DFT results

| compound | space group | case | lab value | theory | remark | result |
|---|---|---|---|---|---|---|
| Pd$_{3}$S$_{4}$ | Fd$\bar{3}$m | - | - | r2SCAN+rVV10 | - | N(E) within ~0.4 eV of E$_{F}$ 0.412 states/eV per atom |
| pseudo-hollandite TlCr$_{5}$S$_{8}$ | - | - | - | PBEsol | not the ground state; doubtful: it relaxed to a cell whose proportions differ from the given one's by over 8% | largest local spin magnetic moment μ$_{spin}$ 2.747 μ_B |
| RbNaPb2As2 | P3m1 | Bi substituting for Pb (site 2 of 2), 1 in 8 | - | PBEsol+SOC | doubtful: it includes the strain energy of another functional's geometry | ΔE$_{sub}$ 0.33 eV |
| InGa$_{3}$Al$_{2}$As$_{6}$ | P1 | neutral $\mathrm{Li_{i}}$, 36-site supercell, all Δμ = 0 relative to the elemental phases | - | SG4 | doubtful: it includes the strain energy of another functional's geometry | E$_{form}$ 0.13 eV |
| Sc$_{8}$Si | I4/mmm | - | - | r2SCAN | - | a-axis length 9.874 Å; lattice constant c 4.201 Å; ρ 3.143 g cm⁻³; average nearest-neighbor distance 3.075 Å; mean interatomic distance between scandium and its 12 nearest neighbouring atoms 3.199 Å |
| Pd$_{3}$NiSe$_{8}$ | C2/m | $\mathrm{Cl_{Se}}$ (site 2 of 3), 1 out of 24 | - | LDA | doubtful: it includes the strain energy of another functional's geometry | ΔE$_{sub}$ -0.28 eV |
| LuNbO4 | C2/m | (001) surface, 13.5 Å film | - | PBEsol | - | electron affinity 4.29 eV |
| L21 TiCu$_{2}$Al | - | $\mathrm{Ca_{Ti}}$, 1 out of 8 | - | r2SCAN | - | a-axis length 6.028 Å; ⟨d$_{NN}$⟩ (dopant site, 8-fold coordination) 2.729 Å; volumetric strain based on volume per atom 2.412 % |
| V$_{4}$Al$_{3}$ | I4/mmm | - | - | r2SCAN | - | N(E) within ~0.2 eV of E$_{F}$ 0.539 states/eV per atom |
| Cr$_{8}$Ru | I4/mmm | neutral $\mathrm{C_{i}}$, 27-atom supercell | - | rev-vdW-DF2 | - | N(E) within ~0.4 eV of E$_{F}$ 1.038 states/eV per atom |
| Zr6Mo3W | Amm2 | - | - | PET-MAD-S 1.6 (machine-learned potential) | - | formation energy 0.08 eV/atom |
| ordered CdSe$_{0.6}$Te$_{0.4}$ | I$\bar{4}$m2 | $\mathrm{Ag_{Cd}}$ (site 3 of 3), 1 out of 15 | - | r2SCAN | - | a-axis length 4.426 Å; lattice constant c 31.73 Å; ⟨d$_{NN}$⟩ (dopant site, 4-fold coordination) 2.706 Å; volumetric strain based on volume per atom -0.702 % |
| In$_{5}$AlP$_{4}$Sb$_{2}$ | P3m1 | $\mathrm{Sn_{Sb}}$ (site 1 of 2), 1 out of 6 | - | r2SCAN | - | a-axis length 4.248 Å; lattice constant c 21.21 Å; ⟨d$_{NN}$⟩ (dopant site, 4-fold coordination) 2.726 Å; volumetric strain based on volume per atom -0.450 % |
| Pb$_{3}$SnS$_{4}$ | Amm2 | $\mathrm{Br_{S}}$ (next to 3 Pb and 2 Sn), 1 out of 12 | - | r2SCAN+rVV10 | - | a-axis length 8.439 Å; length of lattice vector b 4.124 Å; lattice constant c 11.92 Å; ⟨d$_{NN}$⟩ (dopant site, 5-fold coordination) 3.122 Å; volumetric strain based on volume per atom 2.291 % |
| In$_{2}$GaP$_{2}$As | I$\bar{4}$m2 | neutral $\mathrm{Li_{i}}$, 30-site supercell, all Δμ = 0 relative to the elemental phases | - | WC | doubtful: it includes the strain energy of another functional's geometry | E$_{form}$ -0.01 eV |
| WSO$_{2}$ | P4/mmm | - | - | HSE06 | - | computed bandgap energy 0.00 eV |
| La$_{3}$CdAlS$_{7}$ | P6$_{3}$ | neutral $\mathrm{Cd_{i}}$, 24-site supercell, all Δμ = 0 relative to the elemental phases | - | PBEsol | - | E$_{form}$ 2.73 eV |
| Pd$_{3}$PtSi$_{4}$ | Pm | - | - | r2SCAN | - | N(E) within ~0.4 eV of E$_{F}$ 0.258 states/eV per atom; Hill-averaged shear modulus G$_{H}$ 73.96 GPa; Hill-averaged Young's modulus 193.6 GPa; enthalpy of mixing ΔH$_{mix}$ from the Pnma end members PtSi and PdSi -6.531 meV/atom; polycrystalline Poisson's ratio ν (Hill average) 0.309; v$_{L}$ (polycrystal) 5.527 km/s |
| Mo5S7SeTe2 | Cm | sheet, 1 layer | - | r2SCAN+D3(BJ) | - | formation energy -0.79 eV/atom |
| Ag$_{3}$Sn | I4/mmm | $\mathrm{Zn_{Ag}}$ (site 1 of 2), 1 out of 24 | - | r2SCAN | - | a-axis length 4.252 Å; lattice constant c 8.329 Å; ⟨d$_{NN}$⟩ (dopant site, 12-fold coordination) 2.962 Å; volumetric strain based on volume per atom -0.301 % |
| Li$_{3}$SbNi$_{2}$O$_{6}$(010) slab | C2/m | slab thickness = 8.9 Å | - | r2SCAN | - | largest local spin magnetic moment μ$_{spin}$ 1.658 μ_B |
| ZrAg$_{5}$ | C2/m | - | - | r2SCAN+SOC | doubtful: it includes the strain energy of another functional's geometry | formation energy 0.01 eV/atom |
| In2Te5 | C2/m | - | - | HSE06+D3 | - | a-axis length 13.86 Å; length of lattice vector b 4.312 Å; lattice constant c 10.11 Å; ρ 5.814 g cm⁻³; average nearest-neighbor distance 2.804 Å; β (conventional cell) 124.9 degrees |
| PtCoGe | P3m1 | - | - | PBEsol | - | a-axis length 4.039 Å; lattice constant c 5.704 Å; ρ 13.46 g cm⁻³; average nearest-neighbor distance 2.404 Å; shortest interatomic contact 2.271 Å |
| Pd5SnSe2 | I4/mmm | - | - | rev-vdW-DF2 | - | N(E) within ~0.2 eV of E$_{F}$ 0.415 states/eV per atom |
| K2MgH4 | I4/mmm | (100) surface, 10.0 Å film | - | SevenNet-l3i5 (machine-learned potential) | - | surface energy γ 0.34 J m-2 |
| Ca$_{3}$Al$_{2}$Si$_{2}$(100) slab | Immm | slab thickness = 10.2 Å | - | LDA | doubtful: it includes the strain energy of another functional's geometry | surface energy γ 1.31 J m-2 |
| Ba$_{5}$Ga$_{5}$Si | P$\bar{6}$m2 | neutral $\mathrm{Si_{i}}$, 33-site supercell, all Δμ = 0 relative to the elemental phases | - | PBEsol | - | E$_{form}$ 0.26 eV |
| Ti$_{2}$CoAl$_{2}$ | I4mm | neutral $\mathrm{V_{Al}}$ (12-fold site), 25-atom supercell | - | vdW-DF3-opt1 | - | N(E) within ~0.4 eV of E$_{F}$ 0.947 states/eV per atom |
| Mg4PdAg2 | R-3m | Pt substituting for Ag, 1 in 8 | - | HSE06 | - | ΔE$_{sub}$ -1.75 eV |
| Ti$_{2}$CrCo(110) slab | Fm$\bar{3}$m | slab thickness = 4.2 Å | - | r2SCAN | doubtful | magnetic moment 0.74 μB/atom |
| TiSe2 | Fd-3m | - | TiSe2 (1T, normal (undistorted) phase, P-3m1): band gap = 0.08 eV (single crystal, ARPES) | vdW-DF3-opt2 | - | computed bandgap energy 0.00 eV |